We ran r²SCAN on a Hg-on-Ga substitution in TaCuGa2 (space group P4/mmm) (1 in 16) and found that its density of states within about 0.4 eV of the Fermi level is 0.219 states/eV per atom.
We ran HISS+SOC on AlB2-type BaGa2 (space group P6/mmm) and found that its density of states within about 0.4 eV of the Fermi level is 0.407 states/eV per atom.
When Cl substituting for N in TaMoN (space group P4/nmm) (1 in 8) is calculated with r²SCAN+D3(BJ)+SOC, the density of states within about 0.4 eV of the Fermi level is 0.308 states/eV per atom.
We ran MGGAC on a B-on-C substitution (next to 6 Hf) in Hf2ZrC2N (space group P3m1) (5.56% B) and found that its density of states within about 0.4 eV of the Fermi level is 0.147 states/eV per atom.
We ran r²SCAN on Ni6SnSe2 (space group Cm) and found that its density of states within about 0.4 eV of the Fermi level is 0.697 states/eV per atom.
We ran HSE on a neutral Te vacancy in PdTe (space group R-3m) (28-atom cell) and found that its density of states within about 0.4 eV of the Fermi level is 0.416 states/eV per atom.
When the neutral Ti vacancy (site 2 of 2) in HfNbTi2O8 (space group Pmm2) (24-atom cell) is calculated with r²SCAN, the density of states within about 0.4 eV of the Fermi level is 0.000 states/eV per atom.
We ran r²SCAN on neutral antisite Ag on the Pd sublattice in Ca2Pd3Ag (space group R-3m) (24-atom cell) and found that its density of states within about 0.4 eV of the Fermi level is 0.365 states/eV per atom.
As measured, Fe3Ge (Pm-3m) has an ordered moment of 2.2 μB (for Fe, magnetization and Mossbauer spectroscopy). When L12 Fe3Ge is calculated with r²SCAN, the density of states within about 0.4 eV of the Fermi level is 0.494 states/eV per atom, the spin polarisation near the Fermi level is -5.87 % and the largest spin moment on one atom is 2.581 μB.
Experiment gives MnAlGe (P4/nmm) an ordered moment of 1.4 μB (powder, for Mn, neutron diffraction). We ran DFT-LDA on C38-type MnAlGe and found that its density of states within about 0.4 eV of the Fermi level is 0.600 states/eV per atom, its spin polarisation near the Fermi level is -26.39 % and its largest spin moment on one atom is 2.097 μB.
We ran DFT-LDA on La4InGa2 (space group R-3m) and found that its density of states within about 0.4 eV of the Fermi level is 0.956 states/eV per atom.
When MgPt2Al (space group P4/mmm) is calculated with GGA-PBEsol, the density of states within about 0.4 eV of the Fermi level is 0.284 states/eV per atom.